- MgZn3Se2Te2 (P3m1, #156): r2SCAN lowest zone-centre optic mode frequency (negative when imaginary) 31.87 cm-1
- BaPbHf2O6 (Imm2, #44): PBEsol hole effective mass (harmonic mean over directions) 1.159 mₑ
- Au6Bi3Te2Se (Cm, #8): PBEsol first-shell ⟨d⟩ at the Bi site 2.975 angstrom
- TaRuNiAl (F-43m): r2SCAN average Fermi velocity 3.397 10⁵ m/s
- Mg3ZnSe4 (R-3m): PBEsol (remark: doubtful) direction-averaged optical dielectric constant 7.821, lattice thermal conductivity at 300 K, averaged over x, y and z 1.395 W/(m K), phonon thermal conductivity perpendicular to the c-axis at 300 K 1.383 W/(m K), lattice thermal conductivity κL along c at 300 K 1.418 W/(m K), Tr(κL)/3 at 300 K with zero isotopic mass variance 1.406 W/(m K), direction-averaged n(0) 2.797
- Si5C (P3m1, #156), -1.6% isotropic strain within the (0001) plane: MACE-MPA-0 (machine-learned potential) lowest zone-centre optic mode frequency (negative when imaginary) 94.95 cm-1
- W6IrNi (Pm-3, #200), keeping the Nb6IrNi lattice: HSE06 DOS within ~0.2 eV of EF 0.943 states/eV per atom
- K2Li2MgZnTe4 (Cm, #8): LDA hole effective mass (harmonic mean over directions) 0.485 mₑ
- HfNbRuZn (I4/mmm, #139), shear strain of +3.38% between the [001] and [110] directions: LDA DOS within ~0.2 eV of EF 0.719 states/eV per atom, energy difference ΔE with respect to the unstrained lattice 4.142 meV atom⁻¹, shear stress component 2.585 GPa
- HgZnTe2 (P-4m2), -1.5% biaxial strain in the (001) plane: GW (G0W0@r²SCAN) calculated minimum direct band gap 0.803 eV
- SnHfO3 (R3m): LDA electron effective mass m* 0.41 mₑ
- Y2Cl2IBr3 (P1, #1): HISS (remark: doubtful: it includes the strain energy of another functional's geometry) E_mix (ref. YClBr2 and YClI2, both C2/m) 1.141 meV atom⁻¹
- LaIrSi (P4/nmm, #129): BEEF-vdW cell volume per atom 21 Å^3/atom [experiment: LaIrSi (P213): volume 21.47 Å³/atom (diffraction)]
- Ba3SrTa2O9 (P-3m1, #164): r2SCAN (remark: without LO-TO splitting) highest-frequency Γ mode without LO–TO splitting 838 cm-1
- CaPdNiP2 (I-4m2), +2.4% uniaxial strain along [001]: HSE06 cell volume per atom 16 Å^3/atom
- LiKAl2S4 (I-4): LDA (remark: doubtful: it includes the strain energy of another functional's geometry) ΔHf -1.3 eV atom⁻¹
- KSeO2H (P21/m): LDA (remark: doubtful: it includes the strain energy of another functional's geometry) ΔHf -1.1 eV atom⁻¹
- ZrZn2Si (P4/mmm, #123): optB88-vdW cell volume per atom 16 Å^3/atom
- tetragonal PbTiO3 (P4mm), -0.75% uniaxial strain along [110]: r2SCAN cell volume per atom 13 Å^3/atom [experiment: unstrained PbTiO3 (P4mm): volume 12.67 Å³/atom (158 K, diffraction)]
- L12 Pt3Pd, keeping the Pt3Ag lattice: r2SCAN DOS within ~0.2 eV of EF 1.809 states/eV per atom, free-carrier plasma energy averaged over all directions 7.397 eV, bulk resistivity × MFP, directional mean 4.532 10⁻¹⁶ Ω m²
- La3MgN (P4/mmm, #123): PBEsol cell volume per atom 26 Å^3/atom
- Nb5Mo (Cmmm, #65): r2SCAN a-axis length 4.677 angstrom, unit-cell edge length b 13.79 angstrom, cell parameter along the c axis 3.268 angstrom, calculated density 8.831 g/cm^3, mean distance to the closest neighbouring atom 2.795 angstrom, distance from molybdenum to the closest atom in its first coordination shell 2.760 angstrom
- Ta2InC (R3m, #160): r2SCAN lowest zone-centre optic mode frequency (negative when imaginary) 80.06 cm-1
- AgIrZn2 (I-4m2, #119): PET-OMat-S (machine-learned potential) (remark: without LO-TO splitting) highest-frequency Γ mode without LO–TO splitting 185 cm-1
- LaPd2B2C (I4/mmm): PET-MAD-S 1.6 (machine-learned potential) cell volume per atom 13 Å^3/atom
- TiNi2Si (Fm-3m, #225): OFR2 DOS within ~0.2 eV of EF 0.604 states/eV per atom, average Fermi velocity 3.117 10⁵ m/s
- YScZn4 (C2/m, #12): PET-OMat-S (machine-learned potential) bulk elastic modulus 66 GPa
- ZnO (R3m, #160): r2SCAN lowest zone-centre optic mode frequency (negative when imaginary) 57.70 cm-1
- Ta6C5 (C2/m), -1% biaxial strain in the (001) plane: r2SCAN distance from C to its farthest first-shell neighbor 2.241 angstrom, relative change in the (001) interplanar spacing 0.742 %
- PdNiBi (P-62m): optPBE-vdW (remark: doubtful) DOS within ~0.2 eV of EF 0.545 states/eV per atom
- L12-ordered CoPd3: r²SCAN+SOC magnetic moment per atom 0.8 Bohr magnetons per atom [experiment: CoPd3 (alloy, Fm-3m): saturation moment per atom 0.85 μB (magnetic induction)]
- NbTiGe (I4/mmm, #139): PBEsol bulk elastic modulus 169 GPa